First-principles data

1. ZrTi2S5Se (space group Cm, monoclinic): r2SCAN (remark: doubtful: the gap is so narrow that the bands may be inverted) mh* (harmonic average over directions) 0.244 m₀
2. RbY2TlS4 (space group P-6m2, hexagonal): PBEsol+SOC mh* (harmonic average over directions) 0.837 m₀, Hill shear modulus 27.45 GPa, Young's modulus (Voigt–Reuss–Hill average) 69.31 GPa, second-order elastic constant C11 86.35 GPa, second-order elastic constant C12 30.23 GPa
3. SnHgS2 (space group R3m, rhombohedral): TASK mh* (harmonic average over directions) 0.772 m₀
4. Pb7SnS8 (space group Fm-3m, cubic): r2SCAN (remark: doubtful: the gap is so narrow that the bands may be inverted) mh* (harmonic average over directions) 0.079 m₀
5. MgTlInSnS4 (space group I222): r2SCAN mh* (harmonic average over directions) 0.541 m₀
6. Cd2Be3S3Se2 (space group R3m, rhombohedral): r2SCAN mh* (harmonic average over directions) 0.508 m₀
7. SnWO5 (space group Cm, monoclinic): HLE17 (remark: doubtful) mh* (harmonic average over directions) 3.948 m₀
8. Ba2IrH5 (space group I4mm): N12-SX (remark: doubtful) mh* (harmonic average over directions) 1.196 m₀
9. BaSr4N2Te2 (space group C2/m, monoclinic): MS-B86bl (remark: doubtful) mh* (harmonic average over directions) 2.031 m₀
10. AgAuAlGaSe4 (space group I-4): r2SCAN mh* (harmonic average over directions) 0.270 m₀, largest normal-mode wavenumber at the simulation cell's Brillouin-zone center 345.0 cm⁻¹
11. Y2NBr3 (space group C2/m, monoclinic): r2SCAN mh* (harmonic average over directions) 2.934 m₀, largest normal-mode wavenumber at the simulation cell's Brillouin-zone center 588.2 cm⁻¹
12. KAgAu2Se2 (space group C2/m, monoclinic): r2SCAN mh* (harmonic average over directions) 0.474 m₀
13. FrCs2ScF6 (space group I4/m, tetragonal): PBEsol (remark: doubtful) mh* (harmonic average over directions) 4.394 m₀
14. B5P2As2Sb (space group R3m, rhombohedral): r2SCAN mh* (harmonic average over directions) 0.283 m₀
15. Rb2Ca2SbBi (space group P4mm, tetragonal): HSE06 (remark: doubtful) mh* (harmonic average over directions) 2.187 m₀
16. SrCa2S3 (space group P-3m1): LDA mh* (harmonic average over directions) 0.466 m₀
17. BaHN (space group I4mm, tetragonal): r2SCAN mh* (harmonic average over directions) 0.798 m₀
18. Rb2Mg2AsBi (space group P4mm, tetragonal): PBEsol mh* (harmonic average over directions) 0.448 m₀, Hill shear modulus 14.67 GPa, Young's modulus (Voigt–Reuss–Hill average) 36.03 GPa, second-order elastic constant C11 53.99 GPa, second-order elastic constant C12 7.48 GPa
19. K3Tl2InI6 (space group Cm, monoclinic): WC mh* (harmonic average over directions) 1.397 m₀, enthalpy of mixing ΔH_mix from the R3m end members KTlI2 and KInI2 -0.027 meV per atom
20. BeZnCd2SeTe3 (space group Amm2, orthorhombic): MS-B86bl mh* (harmonic average over directions) 0.231 m₀, enthalpy of mixing ΔH_mix from the Amm2 end members Be2Cd2SeTe3 and Zn2Cd2SeTe3 -5.801 meV per atom
21. BaSnTe2 (space group R-3m, rhombohedral): WC (remark: doubtful) mh* (harmonic average over directions) 0.361 m₀
22. Sn3SbO4F3 (space group R3): vdW-DF2 mh* (harmonic average over directions) 1.659 m₀
23. NaLaGeO4 (space group P4/nmm, tetragonal): PBEsol mh* (harmonic average over directions) 1.608 m₀, Hill shear modulus 61.89 GPa, Young's modulus (Voigt–Reuss–Hill average) 159.7 GPa, second-order elastic constant C11 209.8 GPa, second-order elastic constant C12 106.2 GPa
24. half-Heusler TiCoSb, (001)-plane biaxial strain: +0.75%: AM05 mh* (harmonic average over directions) 0.771 m₀; vs lab value: unstrained TiCoSb (half-Heusler C1b, F-43m): hole mass = 1.9 m_e (single crystal, heavy holes, ARPES)
25. In2Ga5P4As3 (space group Cm): r2SCAN mh* (harmonic average over directions) 0.186 m₀
26. Rb2PbCd2Te4 (space group C2/m, monoclinic): r2SCAN mh* (harmonic average over directions) 0.694 m₀
27. K2CaCd2Te4 (space group C2/m): SOGGA11 mh* (harmonic average over directions) 0.886 m₀
28. MgLu2SiO6 (space group R-3): BEEF-vdW mh* (harmonic average over directions) 2.212 m₀
29. CsBiTe2 (space group R-3m, rhombohedral): LDA (remark: doubtful) mh* (harmonic average over directions) 0.502 m₀
30. K2ZnGeCl6 (space group R3, rhombohedral): r2SCAN+SOC mh* (harmonic average over directions) 4.461 m₀
31. RbSnAlF6 (space group P1): AM05 mh* (harmonic average over directions) 2.105 m₀
32. LiBaSF (space group P4/nmm): r2SCAN+D4 mh* (harmonic average over directions) 1.156 m₀